First-principles data

* MoV2O8 (Cmm2), +0.75% strain applied along the [100] axis: r2SCAN volume per atom 13.0 Å3/atom; vs experiment: unstrained MoV2O8 (Cmm2): volume 13.18 Å³/atom (diffraction)
* CsCd4Bi3 (P4/mmm): PBEsol volume per atom 32.5 Å3/atom
* WTiRb2N4 (I-4), +1% biaxial strain parallel to (001): r2SCAN volume per atom 18.8 Å3/atom
* CsZnCdBO3Cl2 (R3), at 1 GPa: r2SCAN volume per atom 24.1 Å3/atom
* NiCo (Pmma), under 5 GPa pressure: PBEsol volume per atom 10.2 Å3/atom
* SnHgLi2S2Te2 (Fmm2): r2SCAN volume per atom 27.5 Å3/atom
* AuCaAs (P-6m2): MACE-MPA-0 (machine-learned potential) volume per atom 23.0 Å3/atom
* Pd2Cr (Fmmm): SevenNet-0 (machine-learned potential) volume per atom 14.1 Å3/atom